In the lab, Sr4As2O (I4/mmm) shows a = 4.831 Å. When Sr4As2O (I4/mmm) is calculated with r²SCAN, the unit-cell edge length a is 4.857 Å, the unit-cell parameter c is 16.36 Å, the crystal density is 4.442 g/cm3, the mean nearest-neighbour distance is 2.743 Å and the average distance between Sr and its 2 nearest neighbours is 2.703 Å.

When a 2D slab of WS2 (tungsten disulfide) (two layers, turned 180°, S over S) is calculated with LDA, the ionization potential is 5.80 eV.

We ran PBE+D3(BJ) on a 2D slab of BiSbSe2Te (two layers, turned 180°, Se over Te) and found that its calculated electronic band gap is 0.63 eV.

We ran optB88-vdW on a 2D slab of ZrSSe and found that its calculated minimum direct band gap is 1.199 eV.

When NaBiTeSe (P3m1) (1 + 1 superlattice) is calculated with PBE, the electron band mass is 0.51 mₑ.

We ran r2SCAN+rVV10 on TaSb2 (C2/m) and found that its average DOS within approximately ±0.4 eV of the Fermi level is 0.166 states/eV per atom.

We ran PBE on Ti2MoWSe2S2 (P3m1) (2 + 2 superlattice) and found that its atomic volume is 15.7 Å3/atom.

When MoWS3Se (P3m1) (1 + 1 superlattice) is calculated with PBEsol, the calculated electronic band gap is 0.68 eV.

When Cs2Sn2IBr4Cl (P4/mmm) (2 + 2 superlattice) is calculated with PBE0@PBE, the calculated electronic band gap is 1.77 eV.

When CoPtNi (P3m1) is calculated with PBEsol, the atomic volume is 12.3 Å3/atom.

When InGaPBi (P3m1) is calculated with PET-MAD-S 1.6 (machine-learned potential), the bulk elastic modulus is 45 GPa.

When Y2Ir2MgAl (Pmma) (2 + 2 superlattice) is calculated with PBEsol, the average distance between Mg and its 6 nearest neighbours is 2.702 Å.

When CrFeC2 (P-6m2) is calculated with BLYP, the magnetic moment is 0.56 Bohr magnetons per atom.

We ran optB86b-vdW on a 2D slab of BiSbSeTe2 (two layers, turned 180°, Te over Sb) (remark: doubtful) and found that its EA is 4.56 eV.

When ZrIn (Pnma) is calculated with PET-OMAD-S (machine-learned potential), the heat of formation is -0.25 eV atom⁻¹.

We ran MACE-MPA-0 (machine-learned potential) on Nb2AsP (Imm2) and found that its atomic volume is 16.5 Å3/atom.

We ran r²SCAN on a sheet of WSSe (two layers, turned 180°, Se over S) (remark: doubtful) and found that its ionization potential is 5.94 eV.

We ran r2SCAN+rVV10 on MnCoPdNi (Pmmm) and found that its magnetic moment is 1.65 Bohr magnetons per atom.

When a 2D slab of SnS2 (tin disulfide) (two layers, turned 180°, S over S) is calculated with LDA, the adhesion energy between the two layers is 0.079 J/m^2.

When FeCuNi2 (P2/m) is calculated with EAM (force field), the Debye temperature Θ_D from the average sound velocity is 404.1 K.

When SrCaNCl (R3m) is calculated with PET-MAD-S 1.6+D3(BJ) (machine-learned potential), the atomic volume is 20.7 Å3/atom.

When Cd3ZnTeSSe2 (Pm) (3 + 3 superlattice) is calculated with PBE (remark: doubtful: the cells may differ in a second way, such as a distortion that only some of them made, so their differences needn't come from the stated change), the hole eff. mass (directional harmonic avg.) is 0.264 mₑ.

When a sheet of SnO2 (two layers, turned 180°, O over O) is calculated with HSEsol, the calculated electronic band gap is 3.86 eV.

We ran LDA on a 2D slab of HfSSe (two layers, turned 180°, S over S) and found that its EA is 5.34 eV.

We ran HSE06 on Al2CO (aluminum monoxycarbide) (R3m) and found that its calculated electronic band gap is 0.31 eV.

When a 2D slab of MoS2 (molybdenum disulfide) (two layers, turned 180°, S over Mo) is calculated with non-SCC DFTB+LJ (tight binding), the calculated electronic band gap is 2.00 eV.

When a 2D slab of WSeTe (two layers, turned 180°, Se over Te) is calculated with r²SCAN (remark: doubtful), the EA is 3.18 eV.

When ScInN2 (R-3m) is calculated with PBE, the unit-cell edge length a is 3.283 Å, the unit-cell parameter c is 15.75 Å, the crystal density is 6.366 g/cm3, the mean nearest-neighbour distance is 2.286 Å and the average distance between Sc and its 6 nearest neighbours is 2.265 Å.

When Ag2InGaSe4 (I-4) (3 + 3 superlattice) is calculated with PBEsol, the heat of formation is -0.39 eV atom⁻¹.

We ran PBE on YCu2SiGe (I4mm) and found that its average DOS within approximately ±0.4 eV of the Fermi level is 0.230 states/eV per atom.

When AlInGaP2As (Pmm2) (1 + 1 superlattice) is calculated with PBE (remark: doubtful), the static dielectric constant κ is 13.6.

When LaYRh2As2 (Imm2) (1 + 1 superlattice) is calculated with LDA, the average DOS within approximately ±0.4 eV of the Fermi level is 0.568 states/eV per atom.